Simulation summary

| Crystal | Symmetry | System | Functional | Remark | Calculated smallest direct gap [eV] | observed |
|---|---|---|---|---|---|---|
| hexagonal Ga2TeSe | P63mc | sheet, thickness 1 layer | HSE06@PBE | - | 1.990 | GaTe0.5Se0.5 (alloy, monoclinic, C2/m): band gap 1.8 eV (nanostructure, photoluminescence) |
| PbS | - | (110) film, roughly 8 Å in thickness, outermost Pb sites occupied by Ge | HSE | - | 1.512 | - |
| orthorhombic InGa2N3 | Cmc21 | (100) face, 5.0 Å thick | HSE06@PBE | - | 2.237 | - |
| CdSe | - | (10-10) film, roughly 11 Å in thickness, outermost Se sites occupied by S | HSE03 | - | 2.103 | - |
| orthorhombic GaAl2As3 | Imm2 | (100) face, 10.2 Å thick | PBE+D3(BJ) | - | 1.253 | - |
| tetragonal KCdSb | P4/nmm | - | r²SCAN | doubtful: the gap is so narrow that the bands may be crossed or inverted | 0.020 | - |
| trigonal MgCdZnO3 | P3m1 | (11-20) face, 6.7 Å thick | HSE06@PBE | - | 2.786 | - |
| CsNaCl2 | R-3m | - | HSE06@PBE | - | 5.849 | - |